Volume: calculated and measured

### CH2ClI (Pna21)
| source | value | notes |
|---|---|---|
| r2SCAN+D3(BJ) | 19.79 Å³/atom | calculated |
| HSE06+D3(BJ) | 19.47 Å³/atom | calculated |
| HSE06+D3 | 21.2 Å³/atom | calculated |
| experiment | 20.71 Å³/atom | 180 K, diffraction |

### C10H9I3N2 (P-1)
| source | value | notes |
|---|---|---|
| r2SCAN+rVV10 | 13.72 Å³/atom | calculated |
| experiment | 14.05 Å³/atom | 100 K, diffraction |

### C12H2F8N2 (P21/c)
| source | value | notes |
|---|---|---|
| r2SCAN+rVV10 | 10.87 Å³/atom | calculated |
| experiment | 11.49 Å³/atom | 103 K, diffraction |

### PuNi3-type YNi3
| source | value | notes |
|---|---|---|
| DFT (PBEsol) | 13.81 Å³/atom | calculated |
| r2SCAN meta-GGA | 14.12 Å³/atom | calculated |
| DFT (PBE) | 14.51 Å³/atom | calculated |
| experiment | 14.57 Å³/atom | diffraction |

### RbCoC4O4 (C2/c)
| source | value | notes |
|---|---|---|
| r2SCAN meta-GGA | 19.05 Å³/atom | calculated |
| experiment | 19.09 Å³/atom | diffraction |

### K2In2Sb3 (P21/c)
| source | value | notes |
|---|---|---|
| r2SCAN+rVV10 | 34.67 Å³/atom | calculated |
| experiment | 34.58 Å³/atom | diffraction |

### NpCl3 (P63/m)
| source | value | notes |
|---|---|---|
| DFT (PBEsol) | 24.24 Å³/atom | calculated |
| N12 | 25.11 Å³/atom | calculated |
| r2SCAN+rVV10 | 25.24 Å³/atom | calculated |
| experiment | 25.36 Å³/atom | diffraction |

### EuMn2Sb2 (P-3m1)
| source | value | notes |
|---|---|---|
| r2SCAN+rVV10 | 26.69 Å³/atom | calculated |
| r2SCAN meta-GGA | 27.24 Å³/atom | calculated |
| experiment | 27.71 Å³/atom | diffraction |

### LiRuGa2 (Fm-3m)
| source | value | notes |
|---|---|---|
| DFT-LDA | 12.95 Å³/atom | calculated |
| r2SCAN meta-GGA | 13.51 Å³/atom | calculated |
| DFT (PBE) | 13.96 Å³/atom | calculated |
| experiment | 14.03 Å³/atom | diffraction |

### tremolite Ca2Mg5Si8O22(OH)2
| source | value | notes |
|---|---|---|
| PBE0 | 11.17 Å³/atom | calculated |
| r2SCAN meta-GGA | 11.06 Å³/atom | calculated |
| DFT (PBE) | 11.52 Å³/atom | calculated |
| experiment | 11.03 Å³/atom | diffraction |
| experiment | 11.04 Å³/atom | diffraction |

### K2BeF4 (Pnma)
| source | value | notes |
|---|---|---|
| r2SCAN meta-GGA | 14.32 Å³/atom | calculated |
| r2SCAN0 | 14.15 Å³/atom | calculated |
| DFT (PBEsol) | 14.46 Å³/atom | calculated |
| experiment | 14.41 Å³/atom | diffraction |

### C11H8N2 (P-1)
| source | value | notes |
|---|---|---|
| r2SCAN+rVV10 | 9.86 Å³/atom | calculated |
| experiment | 10.83 Å³/atom | 296 K, diffraction |